crystal	functional	calculated widest gap near the Fermi level [eV]	calculated gap between filled and empty levels [eV]	lab value
tetradymite Bi2Te2S	DD-r²SCANH	0.791	0.791	band gap = 0.22 eV (polycrystal, from the Seebeck coefficient against temperature)